Simulation summary

At the HSEsol level, cobalt incorporated on the nickel sublattice (Co_Ni) in Na2NiFeF7 [Imma] (1 out of 4) (remark: not the ground state; doubtful) shows a theoretical widest gap near the Fermi level of 2.302 eV. According to r2SCAN, phosphorus incorporated on the oxygen sublattice (P_O) (next to 2 Mg) in MgAc2O4 [I4/mmm] (1 out of 20) has a theoretical widest gap near the Fermi level of 1.191 eV and a theoretical gap between filled and empty levels of 1.191 eV. According to HSE06, iridium incorporated on the strontium sublattice (Ir_Sr) in SrSnO3 [Imma] (1 out of 8) has a theoretical widest gap near the Fermi level of 1.623 eV, a theoretical gap between filled and empty levels of 1.623 eV and a net spin moment of the cell of 3 μB. Experiment gives undoped SrSnO3 (Pnma) a band gap of 3.9 eV (powder, 295 K, UV-Vis-NIR reflectance). At the evGW0@r2SCAN level, gold incorporated on the tungsten sublattice (Au_W) in SrWO4 [C2/c] (1 out of 4) (remark: doubtful) shows a theoretical widest gap near the Fermi level of 1.903 eV.